Calculated properties

Calculations on Cd3STe2 (Cm) (+2.4% biaxial strain in the (001) plane) with PBE yield a V/N of 33.2 Å^3/atom.

Calculations on Nb4CN3 (P3m1, no. 156) ((0001) biaxial strain, ε = -1.5%) with r2SCAN yield a V/N of 13.4 Å^3/atom.

With LDA, we obtain for Bi2Sr2MgCu2O8 (I4/mmm, no. 139) a V/N of 13.1 Å^3/atom.

Calculations on Al6P5As (Pmm2, no. 25) with LDA yield a V/N of 20.4 Å^3/atom.

Calculations on TaNbAs2P2 (Cm, no. 8) (uniaxially strained by +3% along [001]) with PBEsol yield a V/N of 16.9 Å^3/atom.

With PET-MAD-S 1.6 (machine-learned potential), we obtain for K6NI3 (Fm-3m, no. 225) a V/N of 43.3 Å^3/atom.

With rSCAN, we obtain for HfNbN2 (P-6m2) a V/N of 11.1 Å^3/atom.

With PBE, we obtain for MoFe2B4 (Immm, no. 71) ((100) biaxial strain, ε = +0.75%) a V/N of 8.4 Å^3/atom. In experiments on unstrained MoFe2B4 (Immm), the volume is 8.47 Å³/atom (diffraction).

With PBE+U, we obtain for Co2FeVO6 (P-1, no. 2) a V/N of 10.0 Å^3/atom.

With vdW-DF-C09, we obtain for cubic barium titanium oxide (Pm-3m, no. 221) (uniaxially strained by +1% along [110]) a V/N of 12.7 Å^3/atom. As measured, unstrained BaTiO3 (Pm-3m) has a volume of 12.89 Å³/atom (diffraction).

Calculations on C15 ZrMo2 (Fd-3m, no. 227) (uniaxially strained by -0.8% along [110]) with EAM (force field) yield a V/N of 18.0 Å^3/atom. Measurements on unstrained ZrMo2 (Fd-3m) find a volume of 18.20 Å³/atom (diffraction).

With PET-MAD-S 1.6 (machine-learned potential), we obtain for Ga4AlN5 (R3m) a V/N of 11.2 Å^3/atom.

Calculations on 14H-silicon carbide ((10-10) biaxial strain, ε = +0.75%) with EDIP (force field) yield a V/N of 10.5 Å^3/atom. In the lab, unstrained SiC (P3m1) shows a volume of 10.35 Å³/atom (diffraction).

With PET-MAD-S 1.6 (machine-learned potential), we obtain for NaMgAs (P4/nmm, no. 129) a V/N of 22.7 Å^3/atom. In experiments on NaMgAs (P4/nmm), the volume is 23.26 Å³/atom (diffraction).

With LDA, we obtain for YSc2Ga2N5 (Imm2, no. 44) (uniaxially strained by -1.6% along [001]) a V/N of 10.9 Å^3/atom.

Calculations on Cu2SSe (P3m1, no. 156) with PET-OMat-S (machine-learned potential) yield a V/N of 18.6 Å^3/atom.

With PBEsol, we obtain for AgGa (Cmmm, no. 65) a V/N of 16.7 Å^3/atom. When AgGa (Pm-3m) is measured, the volume is 15.94 Å³/atom (diffraction).

With LDA, we obtain for hcp Ag (P63/mmc) a V/N of 16.1 Å^3/atom. Experimentally, it has a volume of 17.81 Å³/atom (diffraction).

Calculations on CdHgSSe (P3m1, no. 156) (uniaxially strained by -1.6% along [0001]) with PBEsol+D3 yield a V/N of 25.4 Å^3/atom.

With r2SCAN, we obtain for Si5GeN8 (Pm, no. 6) a V/N of 10.7 Å^3/atom.

With LDA, we obtain for HfSeTe (P-6m2, no. 187) ((0001) biaxial strain, ε = -0.5%) a V/N of 25.4 Å^3/atom.

With PET-MAD-S 1.6+D3(BJ) (machine-learned potential), we obtain for AlB3N4 (Imm2) (at 4.5 GPa) a V/N of 8.9 Å^3/atom.

Calculations on Rb2ScAgBr6 (Fm-3m) with PET-OMat-S (machine-learned potential) yield a V/N of 33.8 Å^3/atom.

With PBE+D3(BJ), we obtain for Ga2SSe2 (P3m1, no. 156) (at a pressure of 3 GPa) a V/N of 19.6 Å^3/atom.

With SevenNet-0 (machine-learned potential), we obtain for Re2MoO9 (Cmmm, no. 65) a V/N of 15.1 Å^3/atom.

With SevenNet-l3i5 (machine-learned potential), we obtain for BaReO3 (P6_3/mmc, no. 194) (remark: doubtful: it relaxed to a cell whose proportions differ from the given one's by over 8%) a V/N of 15.5 Å^3/atom.

With PBE, we obtain for TiPdSi2 (P2_1/m, no. 11) ((100) biaxial strain, ε = -1.6%) a V/N of 15.0 Å^3/atom.

With PET-OMat-S (machine-learned potential), we obtain for GdPt5 (P6/mmm, no. 191) a V/N of 18.5 Å^3/atom.

With LDA, we obtain for PtTe (P6_3/mmc, no. 194) a V/N of 21.3 Å^3/atom. Experimentally, it has a volume of 19.93 Å³/atom (diffraction).

With rev-vdW-DF2, we obtain for o-hafnium dioxide (Pca2_1, no. 29) (uniaxially strained by -0.8% along [010]) a V/N of 10.9 Å^3/atom. Experimentally, unstrained HfO2 (P21/c) has a volume of 11.53 Å³/atom (diffraction).

Calculations on Ge3Si3N8 (Pm) (+1.5% biaxial strain in the (100) plane) with PBE yield a V/N of 11.8 Å^3/atom.

With PET-OMat-S (machine-learned potential), we obtain for Ge7Si9 (Pm, no. 6) a V/N of 21.7 Å^3/atom.